Calculated properties

According to PET-OMat-S (machine-learned potential), RhTa5 (P4/mmm) (+1% biaxial strain parallel to (001)) has an elastic strain energy of 2.750 meV per atom and a mean in-plane stress σ∥ (positive = tensile) of 2.537 GPa.

According to r2SCAN meta-GGA, BrHSTl2 (P2_1/m) (uniaxially strained by +2% along [100]) has a longest Tl bond length in the first coordination shell of 3.714 angstrom.

At the mBEEF level, CsKH2 (R3m) shows a volume of 29.0 Å3/atom.

At the PET-OMat-S (machine-learned potential) level, W2Zr3 (I4/mmm) (at the lattice parameters of Ta3W2) shows a minimum optical phonon frequency ω_min at the Γ point (imaginary modes negative) of 71.39 1/cm.

According to SevenNet-l3i5 (machine-learned potential), Sr2MnO4 (I4/mmm) (+1.2% biaxial strain in the (100) plane) (remark: not the ground state) has a volume of 13.6 Å3/atom. Measurements on unstrained Sr2MnO4 (I4/mmm) find a volume of 12.80 Å³/atom (diffraction).

According to HSE06 hybrid DFT, copper molybdate-III (-1.5% biaxial strain parallel to (010)) (remark: not the ground state) has a calculated bandgap of 2.74 eV.

According to PET-OMAD-S (machine-learned potential), AlBGaInSb4 (Pm) has a K0 of 54 GPa.

According to HSE06 hybrid DFT, BaBiO6SbSr (R3) has a calculated smallest valence-to-conduction band gap at the same k-point of 4.033 eV.

At the DFT (PBEsol) level, Be2Cd2STe3 (Pmm2) shows a volume of 25.4 Å3/atom.

According to MGGAC, Br5I3Pt4 (P1) (remark: doubtful) has a directionally averaged hole effective mass (harmonic mean) of 2.228 m₀.

At the DFT (PBEsol) level, NiCu6Zn (P4/mmm) shows a single-crystal elastic constant C33 of 210.9 GPa, a single-crystal elastic constant C44 of 98.31 GPa, a ν_VRH of 0.337, a longitudinal acoustic velocity (polycrystalline average) of 5.208 km/s, a transverse sound velocity vt of the polycrystalline aggregate of 2.582 km/s and a θD^el of 383.6 K.

At the HISS level, Br2Li5N (Immm) (at 8 gigapascals) shows a calculated smallest valence-to-conduction band gap at the same k-point of 4.063 eV.

According to r2SCAN0, Ca3Zn5S5Se3 (P3m1) has a calculated smallest valence-to-conduction band gap at the same k-point of 3.288 eV.

According to DFT (PBEsol), Lu3Sb2Se2Y (Cm) has a θD^el of 259.8 K.

At the rSCAN level, AgAuBInS4 (I-4) (remark: doubtful: it includes the strain energy of another functional's geometry) shows an energy relative to the composition-weighted average of Ag2InBS4 and Au2InBS4 in their I-4 forms of -2.405 meV per atom.

According to r2SCAN+rVV10, paramontroseite vanadium dioxide has a calculated bandgap of 0.00 eV. In the lab, VO2 (monoclinic) shows a band gap of 0.7 eV (semiconducting phase below 68 C).

According to HSE06 hybrid DFT, CuGaPd2 (P4/mmm) has a calculated bandgap of 0.00 eV.

At the PET-OMat-S (machine-learned potential) level, ZrSc3Ag4Ga4 (C2/m) shows a transverse sound velocity vt of the polycrystalline aggregate of 2.432 km/s and a θD^el of 304.3 K.

At the PBEsol+DMFT level, Ti3Zr (Cmmm) (at the lattice parameters of Sc3Zr) shows a calculated bandgap of 0.00 eV. In experiments on unstrained Ti0.75Zr0.25 (alloy, α (hcp), P63/mmc), the band gap is 0 eV (a metal, no gap).

According to PET-MAD-S 1.6 (machine-learned potential), Na2CdThTe4 (P2/m) has a volume of 31.9 Å3/atom.

At the HSE12s level, Ag3BaSi (R3m) (remark: without LO-TO splitting) shows a maximum zone-center phonon frequency (no LO-TO splitting) of 275 1/cm.

According to PET-MAD-S 1.6+D3(BJ) (machine-learned potential), MoS3SeW (P3m1) (uniaxially strained by +3.6% along [0001]) has an elastic strain energy of 3.205 meV per atom and an axial stress under uniaxial loading (tensile positive) of 1.304 GPa.

At the PET-OMAD-S (machine-learned potential) level, IrNaTe2 (P-3m1) shows a formation energy of -0.44 eV atom⁻¹.

According to r2SCAN meta-GGA, NbSi2 (niobium disilicide) (P2_1/m) has a volume of 15.0 Å3/atom. In the lab, NbSi2 (P6222) shows a volume of 14.60 Å³/atom (diffraction).